DFT results

LiAu2Al in Fm-3m by PET-OMAD-S (machine-learned potential) => volume per atom 14.9 Å³ per atom
AuBa4Ni in No. 12 by r2SCAN meta-GGA => volume per atom 47.1 Å³ per atom
InNbS3 in P21/m, +1% biaxial strain in the (100) plane by rev-vdW-DF2 => volume per atom 20.1 Å³ per atom
fcc Pt by DFT (PBEsol) => volume per atom 15.0 Å³ per atom [measured: volume = 15.08 Å³/atom (diffraction)]
Bi2CuLiO2S2 in No. 115 by r2SCAN+D3(BJ) => volume per atom 15.8 Å³ per atom
Fe3S4 in No. 166 by rVV10 => volume per atom 15.2 Å³ per atom [measured: volume = 17.13 Å³/atom (diffraction)]
ordered Ta0.2Nb0.8Mo in No. 123 by DFT (PBEsol) => volume per atom 16.3 Å³ per atom
CdCuGaHgTe4 in No. 82 by PET-OMAD-S (machine-learned potential) => volume per atom 30.5 Å³ per atom